C2H2Cl2Cu2N3 (Pnna): calculated and measured properties

Volume
- lab: 13.10 Å³/atom (90 K, diffraction)
- calculated, r²SCAN+rVV10: 12.86 Å³/atom